Computed values

Crystal; Symmetry; System; Theory; Remark; Result; lab value
PtCuZn2; I4/mmm; -; r2SCAN; -; bulk modulus 165 GPa; -
tungsten dinitride; P63/mmc; -; HSE06; -; volume 9.4 Å³ per atom; WN2 (R-3m): volume = 13.18 Å³/atom (diffraction)
GeNbSe; P4/nmm; -; r²SCAN+rVV10; -; bulk modulus 62 GPa; -
YRu2Si2; P4/nmm; -; r2SCAN; -; magnetic moment 0.00 μB per atom; -
Fe4CoAs3Se; Cm; -; r2SCAN; -; volume 15.9 Å³ per atom; -
AlW3N6; P63/mcm; -; r2SCAN; -; magnetic moment 0.00 μB per atom; -
Zr2TcFe; Fm-3m; -; r2SCAN; -; magnetic moment 0.00 μB per atom; -
CsGa3Te4; Cmmm; -; r²SCAN+rVV10; -; volume 34.2 Å³ per atom; -
CsC4; R-3m; -; r²SCAN+rVV10; -; volume 22.6 Å³ per atom; -
TlMg3In5Te12; I-4; -; r²SCAN+rVV10; -; formation energy -0.56 eV per atom; -
Ca6Bi2S3 (131) surface; C2/m; -; r²SCAN+rVV10; -; surface energy 0.47 J/m²; -
Li2WReN4; Pmma; -; r2SCAN; -; "density 9.74 g/cm³; energy above competing phases 32 meV/atom; cohesive energy 5.40 eV/atom; states at Fermi level 0.20 per eV per atom"; -
Ca2Al2Ge2Te; R-3m; -; HSE06; -; computed band gap 0.24 eV; -
PbBiMn2AlO8; C2/m; -; r²SCAN+U+rVV10; -; computed least direct gap 1.20 eV; -
Li2LuHfN3; R3m; neutral N vacancy, N-rich; r2SCAN; -; formation energy 4.24 eV; -
ZrCo3; Cmcm; -; r2SCAN; -; "largest atomic moment 1.75 μB; magnetisation 0.89 T; size of the spin polarisation at Fermi level 46 %; lead of parallel spins over the best other order 56 meV per magnetic atom"; -
Cs7Zn12InSe16; Cm; -; HSE06; -; magnetic moment 0.00 μB per atom; -
CrFe3Co4; R-3m; -; r2SCAN; -; "largest atomic moment 3.08 μB; magnetisation 2.27 T; size of the spin polarisation at Fermi level 74 %; lead of parallel spins over the best other order 78 meV per magnetic atom"; -
SnV16S24; P-1; -; PBEsol; -; formation energy -1.05 eV per atom; -
TiRu2OsAl2; Pmma; -; r2SCAN; -; formation energy -0.74 eV per atom; -
Ni6Mo2Sb2O17; R32; -; r²SCAN+U+rVV10; the magnetic order is undecided; "largest atomic moment 1.71 μB; magnetisation 0.15 T; lead of parallel spins over the best other order -8 meV per magnetic atom"; -
rhenium tribromide; R-3m; -; r²SCAN+rVV10; -; magnetic moment 0.00 μB per atom; -
TaCoNi2; Cmcm; -; r2SCAN; -; formation energy -0.26 eV per atom; -
D023 TiAl3; I4/mmm; -; r2SCAN; -; "density 3.44 g/cm³; energy above competing phases -70 meV/atom; cohesive energy 4.31 eV/atom; states at Fermi level 0.32 per eV per atom"; TiAl3 (tetragonal, I4/mmm): density = 3.37 g/cm³
CaMnP4O12; C2/c; -; r²SCAN+U; -; "shear modulus 27 GPa; Young's modulus 69 GPa"; -
YThCu6Be4 (10-11) surface; P6/mmm; -; r2SCAN; -; surface energy 1.69 J/m²; -
IrAsSe; P213; -; r2SCAN; -; formation energy -0.61 eV per atom; -
zinc-blende ZnS; F-43m; -; r²SCANh; -; volume 19.6 Å³ per atom; volume = 19.84 Å³/atom (diffraction)
Co3Ni2Pt4; C2/m; -; r2SCAN; -; volume 13.1 Å³ per atom; -
Zn8In3Ga5O20; P1; -; r2SCAN; -; "density 6.12 g/cm³; energy above competing phases 27 meV/atom; cohesive energy 4.34 eV/atom"; -
LiLa2YTa2O8F4; C2/c; -; r2SCAN; -; formation energy -3.70 eV per atom; -
bismuth disulfide; Cmc21; -; r²SCAN+rVV10; -; volume 24.4 Å³ per atom; -